DFT results

Calculations on a 2D slab of ordered BiSbSe0.5Te2.5 with DFT-PBEsol (remark: doubtful) yield an ionization potential of 5.09 eV.

Calculations on Li_i^{0} in ordered In0.5Al0.5As0.5P0.5 (Pmm2) (32 atoms/cell) with DFT-PBEsol yield a largest shift of a host atom of 0.090 Å.

Calculations on magnesium metasilicate ilmenite(11-20) (4.7 Å thick) with PBE+D3 yield an electron affinity of 2.82 eV.

Calculations on the (100) surface of rutile-type ZrO2 (P42/mnm) (9.8 Å film) with HSE06@PBE yield a calculated band gap of 5.88 eV. Experiment gives bulk ZrO2 (phase not stated) a band gap of 5.8 eV.

With PBE+D3(BJ), we obtain for BaAgBi (P6_3/mmc) a calculated gap between filled and empty levels of 0.000 eV.

Calculations on V_Cs^{0} in CsO2 (cesium superoxide) (I4/mmm) ((001) biaxial strain ε = -2%, 24-atom cell, Cs-rich limit) with DFT (LDA) (remark: doubtful: it includes the strain energy of another functional's geometry) yield a formation energy of 3.90 eV.

Calculations on c-boron phosphide(110) (20.9 Å thick) with rSCAN yield an ionization potential of 5.74 eV.

With r2SCAN+rVV10, we obtain for a 2D slab of Pt4O4SeS3 (P3m1) (1 monolayer) a cleavage energy of 0.75 J/m².

With DFT (LDA), we obtain for cubic aluminum nitride (F-43m) a volume of 10.2 Å³ per atom. Experiment gives AlN (P63mc) a volume of 10.43 Å³/atom (diffraction).

Calculations on V_O^{0} (next to 1 Nb and 1 Zr) in Ba2ZrNbO6 (P4/mmm) (30 atoms/cell) with DFT-PBE yield a mean outward shift of the defect site's first shell of neighbours of 0.012 Å and a largest shift of a host atom of 0.050 Å.

Calculations on a 2D slab of CdI2-type hafnium diselenide (thickness of 3 layers) with PBE+D3(BJ) yield a calculated band gap of 0.38 eV. When bulk HfSe2 (P-3m1) is measured, the band gap is 1.1 eV.

With revPBE, we obtain for ordered CoNiAl0.5In1.5 (I4mm) a net magnetic moment of 0.18 μB per atom.

With r2SCAN+D3(BJ), we obtain for a sheet of Sb4Se3Te3 (Pm) (2 layers) an electron affinity of 4.19 eV.

With HSE06+D3(BJ), we obtain for a 2D slab of rhombohedral antimony triselenide (thickness of 2 layers) (remark: doubtful: the step to a band edge, which was taken from another method's bands, may not hold here) an electron affinity of 4.85 eV. As measured, Sb2Se3 (Pnma) has an electron affinity of 4.15 eV.

With DFT-PBEsol, we obtain for Si_Ni^{0} in CoNiSi4 (Pmmn) (pure-element reservoirs, 24-atom supercell) a formation energy of 3.25 eV.

Calculations on Cu_i^{0} in GaBP2 (R3m) (28-atom supercell under +1% (0001) biaxial strain ({111} of the parent cubic lattice)) with DFT (LDA) yield a calculated gap between filled and empty levels of 0.000 eV.

Calculations on the (11-20) surface of CdZnTe2 (R3m) (4.4 Å film) with DFT-PBEsol yield a calculated smallest direct gap of 2.158 eV.

With HSE06@PBE, we obtain for a 2D slab of ZrSSe (P3m1) (thickness of 3 layers) (remark: doubtful) an electron affinity of 4.87 eV.

Calculations on the (010) surface of VCr3B3C (Amm2) (4.4 Å film) with PET-OMat-S (machine-learned potential) yield a surface energy of 3.58 J/m².

With DFT-PBEsol, we obtain for a neutral C interstitial in La2Al3Si (P-6m2) (24-atom cell) a density of states within about 0.4 eV of the Fermi level of 0.460 states/eV per atom.

With HSEsol, we obtain for a sheet of CoC2N2S2 (C2/m) (2 layers) a calculated band gap of 1.71 eV. When bulk CoC2N2S2 (C2/m) is measured, the band gap is 3.2 eV (powder, diffuse reflectance).

Calculations on SnBiSbTe4 (P2) with DFT-PBE yield a volume of 35.9 Å³ per atom.

With DFT-PBE, we obtain for As_Si (site 1 of 4) in TiPt3Si4 (Pm) (1/16 substitution) a density of states within about 0.4 eV of the Fermi level of 0.513 states/eV per atom.

Calculations on the (010) surface of AlB3N2P2 (Cm) (4.6 Å film) with DFT-PBEsol yield an ionization potential of 5.34 eV.